First-principles data

r²SCAN gives the (101̄1) facet of EuAl₂Ge₂ (space group P3̄m1, No. 164) (top layer Al, then Ge) a work function of 3.39 eV. r²SCAN predicts that the (10-11) surface of C40 VSi2 (space group P6422) (ending in Si over VSi) has a work function of 4.64 eV. In the lab, VSi2 (P6422) shows a work function of 4.63 eV (photoemission in ultrahigh vacuum). r²SCAN gives the (110) facet of Ca₃Ni₄Si₄ (space group I4̄3m, No. 217) (top layer half a layer of Ca, then Si) a work function of 2.92 eV. r²SCAN predicts that the (001) facet of YRu₂Si₂ (space group I4/mmm, No. 139) (top layer Y, then Si) has a work function of 2.61 eV. r²SCAN+rVV10 gives the (001) surface of SmTe2 (space group P4/nmm) (ending in Te over Sm) a work function of 4.92 eV. r²SCAN gives the (101̄1) facet of SrLaZn₂Si₂ (space group P3̄m1, No. 164) (top layer Zn, then Si) a work function of 3.52 eV. r²SCAN predicts that the (001) facet of Ca₃Ag₂Zn (space group P4/mmm, No. 123) (top layer Ca, then Ag, Ca and Zn) has a work function of 3.12 eV. r²SCAN gives the (100) facet of A15 Zr₃Sn (top layer Zr₂Sn, then Zr) a work function of 3.69 eV. r²SCAN gives the (0001) facet of Nb₂InC MAX phase (space group P6₃/mmc, No. 194) (top layer Nb, then C) a work function of 4.69 eV. r²SCAN predicts that the (111) facet of BaPtP (space group P2₁3, No. 198) (top layer half a layer of Ba, then Pt) has a work function of 3.12 eV. r²SCAN gives the (101) facet of ZrAl3-type Pd₃In (space group I4/mmm, No. 139) (top layer half a layer of Pd, then Pd, Pd and In) a work function of 4.59 eV. r²SCAN predicts that the (112̄0) facet of TmNi₂Al₃ (space group P6/mmm, No. 191) (top layer 2 Al, then Al) has a work function of 4.34 eV. r²SCAN predicts that the (110) surface of BiMn7O12 (space group Cm) (ending in 2 O over Mn4O) has a work function of 5.27 eV. r²SCAN predicts that the (112̄0) facet of Sc₃Ni₂RhSn₃ (space group P6̄2m, No. 189) (top layer Sc, then Ni₂Rh) has a work function of 3.78 eV. r²SCAN predicts that the (101̄1) facet of La₅Pb₃ (space group P6₃/mcm, No. 193) (top layer La, then Pb) has a work function of 2.95 eV. r²SCAN gives the (10-10) surface of Dy5Tl3 (space group P63/mcm) (ending in Dy over Dy and Tl) a work function of 3.11 eV.